First-principles data

Cu2BeSiTe4 in I-42m; HSE06 with spin-orbit coupling where it matters, over all directions; effective mass of electrons 0.28 m_e
cherepanovite (RhAs), (001) facet; GGA-PBEsol; workfunction 4.7 eV
Ag2GaCrO4 in P2/m; r2SCAN+U; largest site-resolved magnetic moment 2.45 μ_B; μ_0M_s 0.00 T; E(lowest non-FM order) − E(FM) -4 meV per magnetic atom
Ba2Hg in I4/mmm; vdW-DF3-opt2; volume per atom 43 Å³/atom [experiment: volume 44.66 Å³/atom (diffraction)]